Crystal  Symmetry  System  Theory  Remark  Magnetization M [μB per atom]  expt.
In3MnZr  P2/m  -  r²SCAN  not the ground state  0.78  -
NiCo3Mn4  P4/mmm  (110) surface, thickness t = 4.0 Å  PBEsol+SOC  -  2.72  -
Mn3Si  Fm-3m  -  r²SCAN+rVV10  doubtful: the cells may be in different spin or electronic states, so their differences needn't come from the stated change  0.75  -
CuFeSbAsO6  R3  -  GGA-PBEsol  -  0.30  -
NaCuF3  Pnma  (001) surface, 8.1 Å film  SOGGA  -  0.05  -
MnFe4PtNi2  Cm  -  GGA-PBEsol  -  1.92  -
Cd2EuSb2  P-3m1  -  PBEsol+SOC  -  1.38  saturation moment per atom = 1.4 μB (trigonal, single crystal, in a saturating field, 2 K, isothermal magnetisation)
Ni3Fe2Mn  C2/m  (100) surface, thickness t = 11.1 Å  LDA  -  1.76  -
Ir3Cr  Pm-3m  -  PBEsol+SOC  -  0.30  -
MnTeMoO6  P21212  -  HSE  not the ground state  0.56  -
UAsS  P4/nmm  -  rVV10  -  0.84  saturation moment per atom = 0.39 μB (4.2 K, spontaneous moment from easy-axis magnetisation)
CoCrTe2Br2  P-1  -  HISS  -  0.50  -
NiPdCo3  Cmcm  (010) surface, thickness t = 11.2 Å  GGA-PBEsol  -  1.23  -
NbEuNaKO5  P4/nmm  (100) surface, thickness t = 5.6 Å  HSEsol  -  0.67  -
Cu2AgNi  R-3m  (11-20) surface, thickness t = 5.2 Å  LDA  -  0.08  -
CuCsF3  P4/mbm  (101) surface, thickness t = 11.7 Å  GGA-PBEsol  -  0.03  -
tetragonal MoO2  -  (101) surface, thickness t = 10.4 Å  HSE  -  0.67  -
Co2Rh3Ru  P3m1  (11-20) surface, thickness t = 4.0 Å  HISS  -  1.67  -
Al3Mn4Ta  P4/mmm  -  r²SCAN+rVV10  -  1.38  -
rocksalt NpN  -  (001) surface, thickness t = 14.4 Å  LDA  -  1.46  -
CoFe3Ta2  P63/mmc  (10-10) surface, thickness t = 4.1 Å  GGA-PBEsol  -  1.04  -
SnCo2U2  P4/mbm  (100) surface, thickness t = 7.2 Å  optPBE-vdW  -  0.64  -
Cd6GdLa  P-6m2  -  GGA-PBEsol  -  0.91  -
ScNdGe  I4/mmm  (001) surface, thickness t = 7.9 Å  WC  -  1.28  -
CrLiGe2O6  C2/c  (010) surface, thickness t = 8.5 Å  PBEsol+U  -  0.30  -
NiPtCo2  I4/mmm  -  r²SCAN  -  1.26  -
Ga2CrAlO6  R3  -  HSE  -  0.30  -
RuKTeO6  P312  (11-20) surface, thickness t = 10.4 Å  HSE  not the ground state  0.22  -
Co4Fe2MnTaAs4  Pm  -  GGA-PBEsol  -  0.69  -
InMnVF6  P312  (11-20) surface, 11.0 Å film  r²SCAN+rVV10  -  0.78  -
ULi2Br6  P-31c  2D sheet, 1-layer slab  r²SCAN+D3(BJ)  not the ground state  0.22  -
Cu2Ni3Co  Pmn21  (100) surface, thickness t = 6.2 Å  HSE  -  0.74  -